r²SCAN predicts that Y3GaC (Pm-3m) has a crystal density of 5.06 g/cm^3, a formation energy with respect to competing phases of 8 meV atom⁻¹ and an electronic density of states at the Fermi level N(E_F) of 0.07 per eV per atom. r²SCAN+rVV10 gives Sr2PbSe3 (I4/mmm) an enthalpy of formation of -1.81 eV/atom. r²SCAN+rVV10 gives RuBr₂F (Immm) an average volume per atom of 21.6 Å³/atom. In experiments on NbN (Fm-3m), the volume is 10.50 Å³/atom (diffraction). r²SCAN predicts that epsilon-NbN (P63/mmc) has an average volume per atom of 10.8 Å³/atom.